First-principles data

r2SCAN+rVV10 gives a Cs2Rb2PdTe2Cl2(031) slab (Cmcm, No. 63) a surface energy of 0.37 J/m2.
the study of a defect (r2SCAN, against HSE06's band edges) gives interstitial H in InGa3As4 (I-42m) a defect's formation energy in mid-gap, under the growth that favours it of 1.88 eV.
r2SCAN+rVV10 predicts that Tl2ThTe3 (Pnma, No. 62) has a net moment of 0.00 μB/atom.
the study of adsorption in HSE06+D4 (starting from r2SCAN's structures) predicts that an ordered In1.5Ga0.5O3(111) slab (Ia-3, No. 206) (slab: large) has an adsorption energy of NH3 by HSE06+D4 of -1.04 eV.
r2SCAN predicts that Dy2MgHfO6 (P21/c, No. 14) has a density of 8.60 g/cm³ and an energy above competing phases of 34 meV/atom.
r2SCAN gives TiTc2 (I4/mmm, No. 139) a density of 9.23 g/cm³, an energy above competing phases of 18 meV/atom, a cohesive energy of 6.14 eV/atom and a states at Fermi level of 0.60 per eV per atom.
r2SCAN predicts that Ti2MoAu2 (I4/mmm) has an energy of formation of -0.40 eV/atom.
HSE06 gives Tl3Y5O12 (Pba2) a net moment of 0.00 μB/atom.
r2SCAN gives Ra3GaN3 (Cmce, No. 64) a density of 8.55 g/cm³, an energy above competing phases of 141 meV/atom and a cohesive energy of 3.47 eV/atom.
r2SCAN+U predicts that Ra3Mo2O9 (R-3m, No. 166) has a density of 8.02 g/cm³ and an energy above competing phases of 37 meV/atom.
r2SCAN predicts that BaSc12Al6N9 (P-31m, No. 162) has a density of 3.46 g/cm³, an energy above competing phases of 134 meV/atom, a cohesive energy of 5.55 eV/atom and a states at Fermi level of 0.32 per eV per atom.
r2SCAN gives BaAgScSe3 (Cmcm, No. 63) an energy of formation of -1.65 eV/atom.
r2SCAN predicts that a Mn3Pt7Au2(001) slab (C2221, No. 20) has a surface energy of 1.55 J/m2.
G0W0 with the Bethe-Salpeter equation (from r2SCAN) predicts that HgPdO2 (P21/c) has an energy of the lowest direct exciton by G0W0 and the Bethe-Salpeter equation of 1.97 eV and a calculated binding energy of the exciton that the optical gap counts of 0.21 eV.
HSE06 gives Zn6Ti13O32 (P2/m, No. 10) a calculated band gap of 4.18 eV.
r2SCAN gives BaLa2Ni6B6C3 (I4/mmm, No. 139) an energy of formation of -0.34 eV/atom.
r2SCAN predicts that BeAlPTe (R3m) has an energy of formation of -0.58 eV/atom.
r2SCAN predicts that Al2Si2Se7 (C2, No. 5) has an energy of formation of -0.71 eV/atom.
r2SCAN gives Ba2WRe2O12 (P-1, No. 2) a net moment of 0.00 μB/atom.
r2SCAN predicts that RaLa9Ge2S8 (P4/nmm) has a net moment of 0.00 μB/atom.
r2SCAN predicts that a HfTiCu(11-24) slab (P63/mmc, No. 194) has a surface energy of 1.81 J/m2.
PBEsol gives a Hf2SiN4(100) slab (Fd-3m, No. 227) a work function of 4.77 eV.
As measured, CuScS2 (P3m1) has a volume of 18.40 Å³/atom (diffraction). r2SCAN gives CuScS2 (C2/m, No. 12) a volume of 18.2 Å³/atom.
r2SCAN predicts that a Sc6Ta2C7(111) slab (C2/m, No. 12) has a work function of 3.31 eV.
DD-r2SCANH with spin-orbit coupling gives Cu2BeSiSe2S2 (Pc, No. 7) a calculated band gap of 3.06 eV.
r2SCAN predicts that KIrSeS (P-3m1) has an energy of formation of -0.81 eV/atom.
r2SCAN predicts that AgSe (Cmcm, No. 63) has a calculated band gap of 0.00 eV.
r2SCAN predicts that Pt11Ge6 (Imm2, No. 44) has a shear modulus of 36 GPa and a Young's modulus of 103 GPa.
r2SCAN predicts that CaMo2As2 (P-6m2) has a volume of 22.7 Å³/atom.
r2SCAN predicts that LiSr2Mg2ScN4 (P21) has a shear modulus of 63 GPa and a Young's modulus of 155 GPa.
r2SCAN predicts that CaIn2I4 (Pnma, No. 62) has a net moment of 0.00 μB/atom.
r2SCANh predicts that Sr8HgSn7O24 (P-1, No. 2) has an energy of formation of -2.29 eV/atom.